DFT results

Formula & Symmetry & System & Method & Remark & Result & measured \\
\hline
orthorhombic CoFe$_{4}$Te$_{4}$ (001) surface & Pmm2, No. 25 & - & DFT (r2SCAN) & may be polar & surface energy γ 0.2 J/m^2 & - \\
tetragonal Ba$_{3}$Sn$_{2}$O$_{5}$S$_{2}$ & P4/mmm, No. 123 & - & r²SCAN+rVV10 & - & calculated band gap 0.9 eV & - \\
Hf3Ti7O20 & P2/c & (100) surface & DFT (r2SCAN) & - & surface energy γ 1.4 J/m^2 & - \\
triclinic Ca$_{4}$LaBiTa$_{2}$O$_{12}$ & P1, No. 1 & - & hybrid DFT (HSE06) & - & calculated band gap 4.9 eV & - \\
cubic TiCrRe$_{2}$ & Fm$\bar{3}$m, No. 225 & - & DFT (r2SCAN) & - & second-largest principal plasma energy ħω_p as a fraction of the largest 1; flat-surface solar absorptance 34 %; visible light transmittance of a film 10 nm thick 13 %; localized surface plasmon resonance quality factor −ε$_{1}$/ε$_{2}$ at 633 nm 0.01; R at 633 nm 61 %; absolute reflectance anisotropy between polarizations at 633 nm 0 points & - \\
monoclinic NiGeO$_{4}$ & P2/m, No. 10 & no spin & DFT (r2SCAN) & - & E$_{form}$ -1.3 eV atom⁻¹ & - \\
monoclinic CrF$_{2}$ & P2$_{1}$/c, No. 14 & - & hybrid DFT (HSE06) & - & atomic volume 13 Å^3/atom & volume = 12.96 Å³/atom (diffraction) \\
orthorhombic BaPbHf$_{2}$Se$_{2}$S$_{4}$ & Pmn2$_{1}$, No. 31 & - & HSEsol & - & ion-clamped dielectric constant 8.95; lowest optical phonon frequency ω$_{opt}$(Γ) 40 cm⁻¹; maximum zone-center phonon frequency with LO-TO splitting 405 cm⁻¹ & - \\